Crystal  Space group  Case  experimental value  Method  Remark  Result
B2 thallium monobromide  -  using the r2SCAN-rVV10 relaxed structure  smallest direct gap 3.02 eV  r2SCAN0  -  calculated least direct gap 3.41 eV
β-MnS  F-43m  -  -  DFT (PBE)  -  calculated band gap 1.1 eV
Ba2SmInTe5  Cmc21  -  -  r2SCAN meta-GGA  4f levels left out  calculated least direct gap 1.04 eV
CoTiO3 (cobalt titanium trioxide)  R-3  -  electronic permittivity 4.08 (ilmenite, single crystal, along c, 300 K, far-infrared reflectivity fit)  HSEsol  -  electronic permittivity 5.28
B1 strontium monoselenide  -  -  a = 6.23 Å (cF8)  revPBE+D3  -  lattice constant a 6.200 Å
L12 LuPd3  -  using the r²SCAN-relaxed structure  -  RPA  -  formation energy -0.9 eV/atom
rock-salt KCl  Fm-3m  -  bulk modulus 18 GPa (NaCl type)  PET-OMAD, Reuss's bound at 300 K, on a structure that the potential relaxed and DFT didn't  -  bulk modulus 15 GPa
SrGe2 (strontium digermanide)  P-3m1  -  a = 4.104, c = 5.165 Å (diffraction)  r2SCAN0  -  lattice constant a 4.092 Å; lattice constant c 5.192 Å
cubic perovskite rubidium trifluoromanganate  -  -  static permittivity 7.1 (single crystal, infrared reflectivity at room temperature)  HSE06 hybrid DFT  -  static dielectric constant 9
monoclinic nickel tungsten oxide  -  using the r2SCAN+U-optimized structure  NiWO4 (P2/c): smallest direct gap 3.0 eV (nanostructure, UV-Vis-NIR absorbance)  HSE06 hybrid DFT  -  calculated least direct gap 4.11 eV
Rh2O3  R-3c  -  a = 5.11, c = 13.82 Å (corundum type)  SCAN  -  lattice constant a 5.132 Å; lattice constant c 13.863 Å
Ti3AlC2 (titanium aluminium carbide 312)  P6_3/mmc  -  -  optB88-vdW  -  volume 13 Å³/atom